C10H6Cl4O2P2 (P21): theory against experiment

### Volume
| source | value | notes |
|---|---|---|
| experiment | 14.51 Å³/atom | 293 K, diffraction |
| r2SCAN+rVV10 | 13.71 Å³/atom | calculated |